K2NaAlF6 [Fm-3m], neutral Al vacancy, 40-atom cell by DFT-r2SCAN => mean outward NN displacement Δr around the defect 0.009 Å, largest displacement magnitude among host-lattice atoms 0.424 Å
zircon-type ScPO4 by DFT-PBE => formation energy per atom -2.88 eV/atom
PbGe [#216], (110)-oriented surface, film 6.8 angstroms in thickness by DFT-PBE => density of electronic states g(E) within roughly 0.2 eV on either side of the Fermi level 0.427 states/eV per atom
In2PAs [#156], (11-20)-oriented surface, film 6.3 angstroms in thickness by HSE06@PBE => calculated lowest direct bandgap 1.941 eV
WPN [#156] by DFT-PBEsol => mass density 10.43 g/cm3, avg. NN distance rNN 1.837 Å, mean nearest-neighbor distance dNN(N) 1.682 Å, mean nearest-neighbor distance dNN(P) 1.682 Å
Nb4As3P [#8] by DFT-r2SCAN => density of electronic states g(E) within roughly 0.4 eV on either side of the Fermi level 0.241 states/eV per atom
CoAl [R-3m], (11-20) surface, 4.1 Å film by DFT (LDA) => density of electronic states g(E) within roughly 0.2 eV on either side of the Fermi level 1.385 states/eV per atom, spin polarisation of the electronic states near the Fermi level -47.25 %, highest spin moment of any atom 1.140 μ_B
NbSi2 [#153], Vac_Nb^0, 27-atom simulation cell, Nb-rich chemical potentials by SevenNet-l3i5 (machine-learned potential) => ΔEf 3.45 eV
GeHfO4 [#186], (10-10)-oriented surface, film 5.2 angstroms in thickness by WC => calculated lowest direct bandgap 1.197 eV
NbSe2, P substituting for Se in a sheet, under +0.5% of biaxial strain in its plane, 12.5% P by DFT (LDA) => density of electronic states g(E) within roughly 0.4 eV on either side of the Fermi level 0.482 states/eV per atom
tetragonal perovskite SrHfO3, (100)-oriented surface, film 8.7 angstroms in thickness by DFT-PBE => ionization potential (IP) 5.90 eV
Al2CS [R3m], neutral S vacancy, under -2% of biaxial strain in the (0001) plane (on the ordered crystal's own axes), 28-atom cell, from the pure elements by PET-OMat-S+D3(BJ) (machine-learned potential) => ΔEf 3.48 eV
HfNi2GaAs [#107], (100)-oriented surface, film 7.6 angstroms in thickness by DFT-PBEsol (remark: doubtful: it includes the strain energy of another functional's geometry) => surface energy γ 1.35 J m-2
Ti2WMoSi4 [#25], W_Ti^0 (next to 4 Mo, 6 Si and 2 Ti), 32-site supercell by DFT-PBEsol => mean outward NN displacement Δr around the defect -0.001 Å, largest displacement magnitude among host-lattice atoms 0.046 Å
TaNbCS2, sheet by rev-vdW-DF2 => vacuum work function 5.78 eV
HfTiC2 [#166], Vac_Hf^0, 28-site supercell by DFT-PBE => density of electronic states g(E) within roughly 0.4 eV on either side of the Fermi level 0.290 states/eV per atom
Sc2Ge2Te5 [#164], Vac_Ge^0, 36-atom cell, chemical potentials of the pure elements by rVV10 (remark: doubtful: it includes the strain energy of another functional's geometry) => ΔEf 0.16 eV
B2Te5 [I4/m], (100) surface, 12.0 Å film by DFT-PBE => surface energy γ 0.17 J m-2
L10 PtNi, (110)-oriented surface, film 7.6 angstroms in thickness by DFT-PBE (remark: doubtful: it includes the strain energy of another functional's geometry) => surface energy γ 2.30 J m-2
BiSbBr6 [#5] by PET-MAD-S 1.6+D3(BJ) (machine-learned potential) => volume per atom 34.2 A^3/atom
wurtzite AlN, Vac_Al^0, +1% biaxial (0001) strain, 36-atom supercell, Al-rich conditions by r2SCAN+D3(BJ) (remark: doubtful: it includes the strain energy of another functional's geometry) => ΔEf 9.69 eV
Ti3MoN2 [#44], (010)-oriented surface, film 6.2 angstroms in thickness by MACE-MPA-0 (machine-learned potential) => surface energy γ 1.94 J m-2
L12 Fe3Pt [#221], Vac_Pt^0, 32-atom simulation cell, Fe-rich chemical potentials by DFT-PBEsol => ΔEf 2.81 eV
Al2PSb [#156], (11-20)-oriented surface, film 8.2 angstroms in thickness by HSE06@PBE => ionization potential (IP) 5.41 eV
Bi2Sb2Se3STe2 [#6], sheet, 2L by HSE06+D3(BJ) (remark: doubtful) => electron affinity (EA) 4.60 eV
Pt5PdSi3 [#5] by DFT-PBE => length of lattice vector a 12.75 Å, unit cell dimension b 5.614 Å, c 4.109 Å
LaNi2P2 [#139], (100)-oriented surface, film 4.0 angstroms in thickness by r2SCAN+rVV10 => calculated bandgap energy 0.00 eV; vs expt.: bulk LaNi2P2 (I4/mmm): band gap 0 eV (metallic, no gap)
NaLiNb2N4 [#10] by DFT-PBEsol => volume per atom 11.1 A^3/atom
SrCu2Ge2 [#139], (100)-oriented surface, film 8.4 angstroms in thickness by optB88-vdW (remark: doubtful) => density of electronic states g(E) within roughly 0.2 eV on either side of the Fermi level 0.414 states/eV per atom
GeS [#160], (11-20)-oriented surface, film 15.0 angstroms in thickness by DFT-PBEsol => electron affinity (EA) 4.12 eV; vs expt.: GeS (Pnma): electron affinity 4.11 eV (photoemission ionisation energy minus band gap)
IrPd2NiGe2 [#115], (001)-oriented surface, film 6.4 angstroms in thickness by DFT-PBEsol => density of electronic states g(E) within roughly 0.2 eV on either side of the Fermi level 0.707 states/eV per atom
Bi2InSbTe6 [#6] by MACE-MPA-0+D3(BJ) (machine-learned potential) => minimum optical phonon frequency ω_min at the Γ point (imaginary modes negative) 39.69 1/cm